CuAu-type copper indium sulfide; AM05 (remark: doubtful: it includes the strain energy of another functional's geometry); E_f -0.45 eV atom⁻¹ [measured: CuInS2 (I-42d): formation enthalpy -221.7 kJ/mol, or -0.5744 eV/atom]
monoclinic Na₂In₂SeTe₃ (C2); HSE06; theoretical Eg 2.18 eV
tetragonal barium lutetium oxide Ba₂Lu₂O₅ (P4/mmm); PBEsol; hole effective mass (harmonic mean over directions) 1.533 m_e; Voigt–Reuss–Hill shear modulus 25.57 GPa; E_VRH 70.94 GPa; C11 150.9 GPa; C12 146.9 GPa
zinc-blende InSb (F-43m), +4.5% biaxial strain in the (111) plane, other dimensions held; PBEsol; energy relative to the unstrained structure 40.19 meV atom⁻¹; direction-averaged in-plane stress σip (positive for tension) 3.725 GPa
trigonal sodium indium titanium fluoride NaInTiF₆ (P312); HSE06; average volume per atom 18.1 Å^3/atom
tetragonal zirconium germanate (I4₁/a); SevenNet-l3i5+D3(BJ) (machine-learned potential); average volume per atom 10.7 Å^3/atom [measured: volume 10.41 Å³/atom (diffraction)]
ilmenite-type sodium manganese trichloride; PBEsol; magnetic moment per atom 1.00 μB per atom
BaAgSn (P4/nmm); PBEsol (remark: without LO-TO splitting); highest optical phonon frequency at Γ 140 cm^-1
hexagonal tin germanide SnGe (P6̄m2), uniaxial [0001] strain of -3%, laterally clamped; WC; average DOS within approximately ±0.2 eV of the Fermi level 0.054 states/eV per atom
orthorhombic titanium tin oxide TiSnO₄ (Cmmm), constrained to the HfSnO₄ lattice; DD-RSH-CAM; theoretical lowest direct bandgap 3.965 eV
tetragonal TaNiAl₂ intermetallic (P4/mmm); HSE06; E_f -0.54 eV atom⁻¹
tetragonal B₄P₂AsSb (P4̄m2); PBEsol; min. optical phonon freq. at Γ (imag. as negative) 126.0 cm^-1
monoclinic Ba₃SrI₄Br₄ (Pm); PBEsol; mean high-frequency relative permittivity 4.346; long-wavelength index of refraction (isotropic average) 2.085
cubic molybdenum iron cobalt silicide MoFeCoSi (F4̄3m); r2SCAN+rVV10; magnetic moment per atom 0.71 μB per atom
orthorhombic Na₂Li₄PSb (Pmm2); HSE06; theoretical Eg 1.10 eV
tetragonal VRu₂Zn intermetallic (P4/mmm), external pressure of 4 GPa; HSE06 (remark: without LO-TO splitting); highest optical phonon frequency at Γ 305 cm^-1
monoclinic potassium cadmium tin sulfide K₂CdSnS₄ (C2), uniaxial strain ε = -0.8% along [010]; PBEsol (remark: without LO-TO splitting); highest optical phonon frequency at Γ 346 cm^-1
tetragonal zirconium niobium titanium germanide ZrNbTi₂Ge₂ (I4mm); optB88-vdW (remark: doubtful: it includes the strain energy of another functional's geometry); mixing enthalpy with respect to I4/mmm NbTiGe and I4/mmm ZrTiGe -6.657 meV atom⁻¹
InAl3P3Bi (P3m1), at 3 GPa; GFN1-xTB (tight binding); min. optical phonon freq. at Γ (imag. as negative) 12.49 cm^-1
tetragonal dimanganese antimonide (P4/nmm); HSE06 (remark: not the ground state); magnetic moment per atom 2.96 μB per atom [measured: saturation moment per atom 0.627 μB (0 K, absolute saturation)]
triclinic NiO₂F₂ (P1̄), uniaxial strain ε = +2.4% along [010]; optB86b-vdW; theoretical lowest direct bandgap 0.790 eV
orthorhombic scandium aluminum silicide ScAl₂Si (Cmcm); SCAN; E_f -0.38 eV atom⁻¹
corundum vanadium trioxide (R3̄c), ε_biax = -3% in the (101̄0) plane, all other strains zero; optB88-vdW+U; average DOS within approximately ±0.2 eV of the Fermi level 0.198 states/eV per atom; spin polarisation of the electronic states near the Fermi level 99.85 %; maximum site-projected spin moment 1.922 μ_B [measured: unstrained V2O3 (R-3c): ordered moment 1.2 μB (for V)]
PbGeTe4 (I422), +1% biaxial strain in the (001) plane; MACE-MPA-0 (machine-learned potential); energy relative to the unstrained structure 1.301 meV atom⁻¹; direction-averaged in-plane stress σip (positive for tension) 0.662 GPa
Na3LuCl6 (R3); PET-MAD-S 1.6+D3(BJ) (machine-learned potential); average volume per atom 24.8 Å^3/atom
monoclinic MoRh intermetallic (P2₁/m); r2SCAN+SOC; average volume per atom 14.5 Å^3/atom
rhombohedral potassium indium chloride KInCl₃ (R3); PBEsol (remark: without LO-TO splitting); highest optical phonon frequency at Γ 248 cm^-1
hexagonal LuHAt₂ (P6₃/mmc); PET-MAD-S 1.6+D3(BJ) (machine-learned potential); C44 10.12 GPa; Poisson's ratio (Voigt–Reuss–Hill average) 0.249
tetragonal ScZrBi intermetallic (I4/mmm); r2SCAN; min. optical phonon freq. at Γ (imag. as negative) 64.75 cm^-1
TaNb2Mo5 (I4/mmm), -0.5% biaxial strain in the (001) plane; PBEsol; average volume per atom 16.0 Å^3/atom
Nb4SiC2P (P-6m2); BEEF-vdW; average volume per atom 13.8 Å^3/atom
trigonal indium gallium aluminum nitride InGaAl₆N₈ (P3m1); r2SCAN (remark: doubtful: two programs disagree under PBEsol); κph ∥ c at 300 K 30.19 W/mK